DFT results

Compound & Symmetry & Case & expt. & Method & Remark & Result \\
\hline
K₃ZnH₅ & I4/mcm, no. 140 & +0.75% biaxial strain parallel to (100) & unstrained K3ZnH5 (I4/mcm): a = 7.582, c = 11.167 Å (diffraction) & GGA-PBEsol & - & length of lattice vector c 11.07 Å; mass density 2.081 g cm⁻³; average distance from each atom to its closest neighbor 2.122 Å; shortest Zn–X distance (X in the first shell) 1.645 Å; longest center-to-vertex distance in the Zn coordination polyhedron 1.645 Å; strain along the (100) plane normal -0.541 % \\
Lu₂Ge₂O₅ & P3̄m1, no. 164 & pressure: 3 GPa & - & GGA-PBE & doubtful & length of lattice vector c 12.63 Å; mass density 7.643 g cm⁻³; relative change in volume ΔV/V0 -8.767 % \\
Ta₂MoC₃ & I4/mmm, no. 139 & -3% strain applied along the [100] axis & - & GGA-PBE & - & length of lattice vector c 13.41 Å; mass density 12.61 g cm⁻³; average distance from each atom to its closest neighbor 2.185 Å; shortest Mo–X distance (X in the first shell) 2.203 Å; longest center-to-vertex distance in the Mo coordination polyhedron 2.257 Å; mean transverse normal strain 0.817 % \\
chalcopyrite CuInS₂ & I4̄2d, no. 122 & -3% biaxial strain parallel to (100) & unstrained CuInS2 (chalcopyrite, I-42d): density 4.71 g/cm³; unstrained CuInS2 (tetragonal, I-42d): a = 5.517, c = 11.05 Å & GGA-PBE & - & length of lattice vector c 10.90 Å; mass density 4.714 g cm⁻³; average distance from each atom to its closest neighbor 2.359 Å; shortest In–X distance (X in the first shell) 2.502 Å; longest center-to-vertex distance in the In coordination polyhedron 2.508 Å; strain along the (100) plane normal 3.857 % \\
CuMnP & P4/nmm & +2.4% uniaxial strain along [100] & - & GGA-PBE & - & length of lattice vector c 6.143 Å; mass density 6.527 g cm⁻³; average distance from each atom to its closest neighbor 2.307 Å; shortest Mn–X distance (X in the first shell) 2.249 Å; longest center-to-vertex distance in the Mn coordination polyhedron 2.249 Å; mean transverse normal strain -0.519 % \\
Zr₂Al₃C₄ & P6₃/mmc, no. 194 & -1% strain applied along the [112̄0] axis & Zr2Al3C4 (P63/mmc): c = 22.2 Å (film, X-ray diffraction); unstrained Zr2Al3C4 (P63mc): density 4.73 g/cm³ (ceramic) & GGA-PBE & - & length of lattice vector c 22.33 Å; mass density 4.781 g cm⁻³; average distance from each atom to its closest neighbor 2.111 Å; shortest Al–X distance (X in the first shell) 1.930 Å; longest center-to-vertex distance in the Al coordination polyhedron 2.059 Å; mean transverse normal strain 0.218 % \\
Li₄WO₄ & I4/m, no. 87 & -1.5% strain applied along the [100] axis & - & GGA-PBEsol & - & length of lattice vector c 3.246 Å; mass density 4.939 g cm⁻³; average distance from each atom to its closest neighbor 1.904 Å; shortest Li–X distance (X in the first shell) 1.898 Å; longest center-to-vertex distance in the Li coordination polyhedron 2.053 Å \\
Nb₅N₆ & P6₃/mcm, no. 193 & -2.4% biaxial strain parallel to (101̄0) & unstrained Nb5N6 (P63/mcm): a = 5.193, c = 10.38 Å (diffraction) & GGA-PBE & - & length of lattice vector c 10.15 Å; mass density 7.640 g cm⁻³; average distance from each atom to its closest neighbor 2.119 Å; shortest Nb–X distance (X in the first shell) 2.102 Å; longest center-to-vertex distance in the Nb coordination polyhedron 2.199 Å; strain along the (101̄0) plane normal 1.790 % \\
Nb₂Cr₂CN & P4mm, no. 99 & +1.5% strain applied along the [100] axis & - & GGA-PBEsol & - & length of lattice vector c 7.193 Å; mass density 7.830 g cm⁻³; average distance from each atom to its closest neighbor 2.040 Å; shortest N–X distance (X in the first shell) 1.967 Å; longest center-to-vertex distance in the N coordination polyhedron 2.243 Å; mean transverse normal strain -0.408 % \\
LuAgS2 & I41/amd & +0.8% biaxial strain in the (100) plane & - & GGA-PBEsol & - & length of lattice vector c 11.60 Å; mass density 7.076 g cm⁻³; average distance from each atom to its closest neighbor 2.644 Å; shortest Lu–X distance (X in the first shell) 2.643 Å; longest center-to-vertex distance in the Lu coordination polyhedron 2.678 Å; strain along the (100) plane normal -0.589 % \\
ordered In₁.₅Al₀.₅O₃ & R3, no. 146 & +2.4% biaxial strain parallel to (101̄0) & - & GGA-PBE & - & length of lattice vector c 14.61 Å; mass density 6.302 g cm⁻³; average distance from each atom to its closest neighbor 2.029 Å; shortest O–X distance (X in the first shell) 1.930 Å; longest center-to-vertex distance in the O coordination polyhedron 2.389 Å; strain along the (101̄0) plane normal -1.857 % \\
ZnSnN₂ & R3m, no. 160 & +0.75% biaxial strain parallel to (112̄0) & - & GGA-PBE & - & length of lattice vector c 16.75 Å; mass density 6.193 g cm⁻³; average distance from each atom to its closest neighbor 2.071 Å; shortest N–X distance (X in the first shell) 2.042 Å; longest center-to-vertex distance in the N coordination polyhedron 2.152 Å; strain along the (112̄0) plane normal -0.496 % \\
tetragonal HfO₂ & - & +0.8% strain applied along the [100] axis & unstrained HfO2 (phase not stated): density 10.108 g/cm³ (X-ray diffraction) & r²SCAN & - & length of lattice vector c 5.199 Å; mass density 10.48 g cm⁻³; average distance from each atom to its closest neighbor 2.059 Å; shortest O–X distance (X in the first shell) 2.055 Å; longest center-to-vertex distance in the O coordination polyhedron 2.067 Å; mean transverse normal strain -0.272 % \\
Ti2AgIn & P4mm & -1% uniaxial strain along [100] & - & DFT-LDA & - & length of lattice vector c 6.270 Å; mass density 7.730 g cm⁻³; average distance from each atom to its closest neighbor 2.782 Å; shortest Ti–X distance (X in the first shell) 2.729 Å; mean transverse normal strain 0.705 % \\
BiSbTe₃ & R3m, no. 160 & -1.5% strain applied along the [112̄0] axis & - & PBE+D3(BJ) & - & length of lattice vector c 30.19 Å; mass density 7.335 g cm⁻³; average distance from each atom to its closest neighbor 3.055 Å; shortest Te–X distance (X in the first shell) 3.004 Å; longest center-to-vertex distance in the Te coordination polyhedron 3.230 Å; mean transverse normal strain 0.509 % \\
MnFePdNi₅ & P4/mmm, no. 123 & -1.6% biaxial strain parallel to (100) & - & GGA-PBEsol & - & length of lattice vector c 6.965 Å; mass density 9.486 g cm⁻³; average distance from each atom to its closest neighbor 2.439 Å; shortest Mn–X distance (X in the first shell) 2.534 Å; longest center-to-vertex distance in the Mn coordination polyhedron 2.592 Å; strain along the (100) plane normal 1.743 % \\